Calculated properties

With GGA-PBEsol, we obtain for RbSn$_3$ [P6$_3$/mmc] an a of 7.602 Å, a unit-cell edge length c of 5.336 Å, a calculated density of 5.492 g/cc, an avg. NN distance r$_{NN}$ of 3.232 Å and a minimum nearest-neighbour distance of 3.063 Å.

With GGA-PBEsol, we obtain for In substituting for Cd (InCd) (site 6 of 6) in Cd3SSeTe [P3m1] (1 in 18) an a of 4.360 Å, a unit-cell edge length c of 21.30 Å, a mean distance between the dopant and its 4 nearest neighbours of 2.703 Å and a relative change in volume per atom of 0.912 %.

With LDA, we obtain for MnVO$_4$ [Cmcm] an a of 5.472 Å, a lattice parameter b of 8.116 Å, a unit-cell edge length c of 5.638 Å, a calculated density of 4.506 g/cc, an avg. NN distance r$_{NN}$ of 1.727 Å and an avg. distance from Mn to its 6 NNs of 1.888 Å.

With LDA, we obtain for the (10-11) PtCu$_4$ surface [R-3m] (6.7 Å film) a vacuum work function of 5.1 eV.

In the lab, AlGa2N3 (alloy, P63mc) shows a band gap of 4.09 eV (film, photoluminescence peak). Calculations on oxygen substituting for nitrogen (O$_{\mathrm{N}}$) (next to 2 Al and 2 Ga) in AlGa$_2$N$_3$ [Cmc2$_1$] (5.56% O) with vdW-DF yield a theoretical widest band gap in the vicinity of the Fermi level of 2.645 eV and a theoretical highest occupied to lowest unoccupied eigenvalue gap of 0.000 eV.

With WC, we obtain for MgCdZn3S5 [R3m] an electron effective mass m* of 0.18 m0.

Calculations on Pt$_2$Si$_3$ [P6$_3$/mmc] with PET-OMat-S (machine-learned potential) yield a mean atomic volume of 16 Å3/atom.

Calculations on Hf$_2$SnSiO$_8$ [P-1] with PBE0 (remark: doubtful: it includes the strain energy of another functional's geometry) yield a mixing energy relative to Sn$_3$SiO$_8$ and Hf$_3$SiO$_8$ in the R-3 structure of -2.436 meV/atom.

Calculations on BiSb3STe3Se2 [Cm] with PBE+D3 (remark: doubtful: it includes the strain energy of another functional's geometry) yield an E$_{form}$ of -0.1 eV/atom.

Calculations on HfSiN$_2$O [Cm] with GGA-PBE yield an electron effective mass m* of 1.14 m0.

With revPBE, we obtain for the (110) surface of Li2AgSn [Fm-3m] (4.5 Å film) (remark: doubtful: it includes the strain energy of another functional's geometry) an E$_{surf}$ of 0.4 J/m^2.

With GGA-PBEsol, we obtain for Pa$_3$Sb$_4$ [I-43d] a mean density of states in a window of roughly ±0.4 eV centred on E$_F$ of 2.144 states/eV per atom, an arithmetic mean of the Voigt and Reuss shear moduli of 49.34 GPa, an aggregate Young's modulus Y (VRH) of 127.1 GPa, a C11 of 182.4 GPa, a C12 of 58.94 GPa and a C44 of 42.46 GPa.

With PW91, we obtain for the (11-20) Na$_2$TaNbO$_6$ surface [R-3] (11.0 Å film) (remark: doubtful: it includes the strain energy of another functional's geometry) an E$_{surf}$ of 0.9 J/m^2.

With GGA-PBEsol, we obtain for the (11-20) CaPbS$_2$ surface [R-3m] (4.1 Å film) an E$_{surf}$ of 0.5 J/m^2.

With GGA-PBEsol, we obtain for the (10-10) ZrTa$_2$C$_3$ surface [P-3m1] (5.5 Å film) an avg. NN distance r$_{NN}$ of 2.038 Å, a separation of the film's two opposite outermost atomic planes of 4.309 Å and a minimum nearest-neighbour distance of 1.985 Å.

Calculations on TiTaRu$_4$Al$_2$ [R-3m] with GGA-PBEsol yield an a of 4.298 Å, a unit-cell edge length c of 21.04 Å, a calculated density of 10.17 g/cc, an avg. NN distance r$_{NN}$ of 2.611 Å and a minimum nearest-neighbour distance of 2.594 Å.

Calculations on B substituting for Si (site 1 of 3) in Ge5Si3 [R3m] (1 in 12) with GGA-PBEsol yield an a of 3.911 Å, a unit-cell edge length c of 38.46 Å, a mean distance between the dopant and its 4 nearest neighbours of 2.150 Å and a relative change in volume per atom of -2.630 %.

As measured, As2S3 (phase not stated) has a smallest direct gap of 2.9 eV (single crystal, optical absorption and reflectivity). With PBEsol+D3(BJ), we obtain for As2S3 [P21/c] a theoretical lowest direct bandgap of 1.665 eV.

In experiments on GaSe (P63/mmc), the smallest direct gap is 1.97 eV (powder, diffuse reflectance). Calculations on β-gallium(II) selenide [P6$_3$/mmc] with HSE06+D3(BJ) yield a theoretical lowest direct bandgap of 1.718 eV.

Calculations on the (100) surface of TiAl2 [Cmmm] (9.8 Å film) with r²SCAN yield a vacuum work function of 4.2 eV.

Calculations on YScInN$_3$ [Pmmm] with MACE-MPA-0 (machine-learned potential) yield an E$_{form}$ of -1.1 eV/atom.

Experiment gives Ca3NAs (Pnma) a volume of 21.54 Å³/atom (diffraction). Calculations on Ca3NAs [Pnma] with GGA-PBEsol yield a mean atomic volume of 21 Å3/atom.

As measured, bulk HfO2 (phase not stated) has a band gap of 5.8 eV (approximate). With HSE06@PBE, we obtain for the (100) face of hafnium dioxide (HfO$_2$) [Pca2$_1$] (7.9 Å film) a theoretical band gap of 5.9 eV.

Calculations on the (010) Hg$_2$Zn$_3$S$_4$Se surface [Imm2] (7.9 Å film) with vdW-DF-cx yield a valence band maximum below the vacuum level of 5.4 eV.